Simulation summary

HSE06 hybrid DFT predicts that Ca6TiO8 in Fm-3m has a calculated minimum direct band gap of 5.25 eV, a volumetric mass density of 3.31 g cm⁻³ and an E_hull (compound itself excluded from the hull) of 19 meV per atom.

HSE06 hybrid DFT predicts that ruarsite (AsRuS) in P2_1/c has a calculated minimum direct band gap of 2.02 eV, a volumetric mass density of 7.24 g cm⁻³ and an E_hull (compound itself excluded from the hull) of 12 meV per atom. When it is measured, the density is 7.08 g/cm³ (ruarsite).

HSEsol predicts that triclinic O16P4RuY3 in P1 has a calculated minimum direct band gap of 3.10 eV, a volumetric mass density of 4.74 g cm⁻³ and an E_hull (compound itself excluded from the hull) of 111 meV per atom.

r2SCANh predicts that trigonal Bi3Ge6MoO18 in P3 has a calculated minimum direct band gap of 3.13 eV, a volumetric mass density of 5.92 g cm⁻³ and an E_hull (compound itself excluded from the hull) of 101 meV per atom.

HSE06 hybrid DFT predicts that Zn2Mo3O8 in P63mc has a calculated minimum direct band gap of 3.00 eV and a volumetric mass density of 6.38 g cm⁻³. When Zn2Mo3O8 (P63mc) is measured, the smallest direct gap is 1.9 eV (single crystal, photoelectrochemical photocurrent spectrum).

HSE06 hybrid DFT gives CsInI2 in P21/m a calculated minimum direct band gap of 3.52 eV and a calculated electronic band gap E_g with SOC included of 3.21 eV.

HSE06 hybrid DFT predicts that rhombohedral In2S2Te in R3m has a calculated minimum direct band gap of 1.50 eV and a calculated electronic band gap E_g with SOC included of 1.16 eV.

HSE06 hybrid DFT gives orthorhombic ordered Sb2Te1.5S1.5 in Pmc2_1 a calculated minimum direct band gap of 0.76 eV.

HSE06 hybrid DFT gives rhombohedral O7W2Y2 in R3m a calculated minimum direct band gap of 0.15 eV.

HSE06 hybrid DFT gives YGaTeO6 in P-31c a calculated minimum direct band gap of 5.38 eV and a calculated electronic band gap E_g with SOC included of 5.33 eV.

HSE06 hybrid DFT predicts that tetragonal BaMoO4 has a calculated minimum direct band gap of 5.59 eV. Measurements on it find an optical gap of 4.3 eV (scheelite, powder, solid-state synthesis at 900 C, crystallite size 154 nm, UV-Vis absorption).

HSE06 hybrid DFT gives orthorhombic Ag2S4SnSr in I222 a calculated minimum direct band gap of 2.01 eV, a calculated electronic band gap E_g with SOC included of 1.14 eV, a volumetric mass density of 4.69 g cm⁻³ and an E_hull (compound itself excluded from the hull) of 1 meV per atom.